DFT results

Crystal & Space group & Case & Functional & Remark & Result & experiment \\
\hline
Pd2Al & Pnma & - & vdW-DF-cx & - & formation energy from the elements -0.83 eV per atom & - \\
zircon-type ytterbium orthovanadate & - & - & r2SCANh & - & theoretical min. direct gap 3.17 eV & optical gap = 3.79 eV (at an unstated temperature, by optical absorption, on a single crystal) \\
cubic ZrO2 & Fm-3m & - & optB88-vdW & without LO-TO splitting & highest phonon wavenumber at q = 0 (without LO–TO splitting) 561 cm⁻¹ & ZrO2 (monoclinic, P21/c): highest zone-centre phonon = 753 cm⁻¹ (powder, Raman spectroscopy) \\
Cr (chromium metal) & Im-3m & - & AM05 & - & μ$_{spin}$(Cr) 0.00 μ_B & ordered moment = 0.4 μB (bcc, for Cr, approximate value) \\
Bi$_{2}$Rb & Fd-3m & - & LAK & - & sound velocity, longitudinal 2.34 km s⁻¹; transverse sound velocity 1.11 km s⁻¹; θ$_{D}$ 109 K & Debye temperature = 127 K (single crystal, calorimetric, low-temperature specific heat) \\
C40 chromium disilicide & P6$_{2}$22 & - & RPBE & - & mean atomic volume 12.1 Å3/atom & volume = 12.02 Å³/atom (diffraction) \\
ilmenite cobalt(II) titanate & - & structure optimized with r2SCAN+U & HSE & - & theoretical VBM–CBM gap 3.67 eV & band gap = 2.25 eV \\
Co$_{3}$Nb & P6$_{3}$mc & - & HSE06+D3 & - & magnetization M 1.48 μB/atom & Co3Nb (C15, Fd-3m): saturation moment per atom = 0.128 μB \\
Ag$_{8}$S$_{6}$Si & Pna2$_{1}$ & - & GGA-PBE & it relaxed far from the starting structure & lattice constant a 15.170 Å; unit-cell parameter b 7.589 Å; c lattice constant 10.703 Å & a = 15.024, b = 7.428, c = 10.533 Å (diffraction, on the paper's own axes) \\
α-manganese sesquioxide & Pbca & - & HSEsol & - & lattice constant a 9.324 Å; unit-cell parameter b 9.376 Å; c lattice constant 9.282 Å & a = 9.408, b = 9.449, c = 9.374 Å (2 K, neutron powder diffraction, on the paper's own axes) \\
Heusler Co$_{2}$FeGe & - & - & GGA-PBE & - & magnetization M 1.41 μB/atom & saturation moment per atom = 1.48 μB (Heusler) \\
PtS & P42/mmc & - & r²SCAN & - & mean atomic volume 18.8 Å3/atom & volume = 18.36 Å³/atom (diffraction) \\
MnNi & P4/mmm & - & PBE+D3 & - & lattice constant a 2.519 Å; c lattice constant 3.560 Å & a = 2.61, c = 3.49 Å (diffraction) \\
orthorhombic copper germanate & - & at the r2SCAN+U+rVV10 geometry & r2SCAN+U+rVV10 with independent particles and HSE06's gap, where absorption reaches 1 per μm & - & theoretical optical band gap 4.01 eV & optical gap = 3.5 eV (roughly, at an unstated temperature, from the absorption edge) \\
alpha-cesium chloride & - & - & B3LYP & - & zone-centre transverse optical phonon frequency 69.8 cm⁻¹ & zone-centre TO phonon = 100 cm⁻¹ (CsCl type, infrared absorption) \\
scheelite-type barium molybdate & - & - & AM05 & - & mean atomic volume 16.7 Å3/atom & volume = 16.67 Å³/atom (298 K, diffraction) \\